DFT results

At the r2SCAN meta-GGA level, a neutral P-on-As antisite (P(As)) in ordered GaP0.75As0.25 (#17) (32-atom cell, from the pure elements) shows a formation energy of -0.15 eV.
At the r2SCAN meta-GGA level, Hg on the Al site (Hg(Al)) in Zr3AlC2 MAX phase (#194) (1 in 6) shows a density of states within about 0.4 eV of the Fermi level of 0.309 states/eV per atom.
At the DFT (PBEsol) level, Fe2Pt5Ni3 (#12) shows a volume of 13.1 Å³ per atom.
At the r2SCAN meta-GGA level, Ti2CuSn (#123) shows a density of states within about 0.4 eV of the Fermi level of 0.949 states/eV per atom.
According to HSE06 hybrid DFT, the Al2VO5 (001) surface (#63) (4.8 Å film) has an ionization potential of 5.57 eV.
According to rev-vdW-DF2, Sr2CaYMg8Pt4 (#8) has a density of states within about 0.4 eV of the Fermi level of 0.523 states/eV per atom.
According to HSE06 hybrid DFT, Mn on the Sc site (Mn(Sc)) in Sc2IrNi3 (#166) (1 in 8) (remark: doubtful: the cell isn't fully relaxed) has a substitution energy of 0.38 eV.
At the DFT (PBEsol) level, vanadium on the Ir site in IrO2 (#136) (1 in 8) (remark: doubtful) shows a net spin moment of the cell of 0.738 μB.
At the r2SCAN meta-GGA level, ordered Sn0.3125Ge0.3125Si0.375 (#1) shows a lattice constant a of 4.126 Å, a lattice constant b of 7.220 Å and a lattice constant c of 14.16 Å.
At the r2SCAN+D3(BJ) level, the AgCu7 (110) surface (#123) (7.4 Å film) shows a work function of 4.46 eV.
According to HSEsol, LaNiGeN (#129) has a density of states within about 0.4 eV of the Fermi level of 0.345 states/eV per atom.
According to rVV10, an isolated sheet of Li2OsCl6 (#148) (1 layer) has a formation energy of -1.20 eV per atom.
At the BLYP level, a neutral Al vacancy defect (Vac(Al)) (site 2 of 4) in Sc3HfAl8 (#8) (36-atom cell, from the pure elements) (remark: doubtful: it includes the strain energy of another functional's geometry) shows a formation energy of 1.51 eV.
At the r2SCAN meta-GGA level, the Nb7Mo (100) surface (#139) (11.5 Å film) shows a surface energy of 2.30 J/m².
At the HSEsol level, the (100) surface of VGeSb (P4/nmm) (5.4 Å film) (remark: doubtful: it includes the strain energy of another functional's geometry) shows a surface energy of 1.38 J/m².
At the DFT (PBEsol) level, a neutral Ga vacancy defect (Vac(Ga)) (site 4 of 5) in In2Ga5Sb7 (#160) (42-atom cell) (remark: doubtful: the moment doesn't fit the electron count, so bands are partly filled on this k-mesh) shows a net spin moment of the cell of 0.556 μB and a largest spin moment on one atom of 0.063 μB.
According to r2SCAN meta-GGA, the BaPtGa (100) surface (#129) (6.9 Å film) has a work function of 2.78 eV.
At the r2SCAN meta-GGA level, the (110) surface of Sr2Ta2O7 (C2/m) (11.2 Å film) shows an ionization potential of 6.26 eV.
According to Hartree-Fock, S on the O site (S(O)) (next to 1 Sn) in CaSnO3 (#14) (1 in 24) has a calculated widest gap near the Fermi level of 11.00 eV and a calculated gap between filled and empty levels of 11.00 eV. Experimentally, undoped CaSnO3 (Pnma) has a band gap of 4.4 eV (powder, diffuse reflectance).
According to SCAN+rVV10, Ni on the Pt site (Ni(Pt)) in Mo5RuPtAl (#25) (1 in 4) has a density of states within about 0.4 eV of the Fermi level of 0.584 states/eV per atom.
According to HISS, the Pd2CuIn (11-20) surface (#156) (8.7 Å film) (remark: doubtful: it includes the strain energy of another functional's geometry) has a surface energy of 0.51 J/m².
According to MACE-MPA-0 (machine-learned potential), Hf4Ti2Si3Ge (Cm) has a formation energy of -0.66 eV per atom.
According to HSE06 hybrid DFT, a neutral Ga vacancy defect (Vac(Ga)) in BaIr2GaSn (#129) (30-atom cell, from the pure elements) (remark: doubtful: it includes the strain energy of another functional's geometry) has a formation energy of 2.49 eV.
According to DFT (PBEsol), Zn on the Ge site (Zn(Ge)) in alpha-quartz GeO2 (#152) (1 in 9) has a net spin moment of the cell of 2 μB and a largest spin moment on one atom of 0.372 μB.
At the r2SCAN+rVV10+SOC level, Pb on the Al site (Pb(Al)) in Ti5ZnAl2 (#12) (1 in 8) shows a substitution energy of 1.14 eV.
At the DFT (PBEsol) level, AgZnVO4 (#82) shows a lowest optical phonon at the zone centre (negative if imaginary) of 57.62 cm⁻¹.
At the r2SCAN meta-GGA level, the Fe4Ni5 (010) surface (#71) (4.4 Å film) shows a density of states within about 0.2 eV of the Fermi level of 0.831 states/eV per atom, a spin polarisation near the Fermi level of -60.61 % and a largest spin moment on one atom of 3.158 μB.
According to DFT (PBEsol), the (110) surface of Rb2OsF6 (Fm-3m) (12.2 Å film) has a density of states within about 0.2 eV of the Fermi level of 0.890 states/eV per atom, a spin polarisation near the Fermi level of -100 % and a largest spin moment on one atom of 1.183 μB.
At the r2SCAN meta-GGA level, the (100) surface of Ni2CuAl (I-4m2) (5.3 Å film) shows a surface energy of 2.17 J/m².
According to AM05, In on the Hg site (In(Hg)) (site 2 of 2) in Cd3Hg2ZnSe6 (#6) (1 in 4) has a calculated gap between filled and empty levels of 0.000 eV.
According to DFT-LDA, the BiIn3S6 (010) surface (#11) (5.8 Å film) has an ionization potential of 5.62 eV.
At the r2SCAN+D3(BJ)-ATM level, CsNaCd2Sb2 (#164) (remark: doubtful: the gap is so narrow that the bands may be crossed or inverted) shows a calculated smallest direct gap of 0.070 eV.